Computed values

## Ni<sub>3</sub>Fe<sub>3</sub>O<sub>8</sub> in R-3m
a Pourbaix diagram (r2SCAN+U, with tabulated energies of ions and oxides) results
peak proportion of atoms other than oxygen and hydrogen passing into solution or the gas phase in the 0.6 to 1.5 V window at pH 14: 25 %
V(O-containing solid products)/V(parent) at maximum ΔG<sub>pbx</sub> over 0.6 to 1.5 V, pH 14: 0.8
maximum aqueous decomposition free energy ΔG<sub>pbx</sub> between 0.6 and 1.5 V at pH 14: 0.06 eV/atom

## Na<sub>3</sub>Co<sub>2</sub>O<sub>5</sub> in C2
r2SCAN+U results
largest site-resolved magnetic moment: 0.80 μB
saturation magnetization: 0.00 T
energy by which FM order is favored over the best competing order: -2 meV per magnetic atom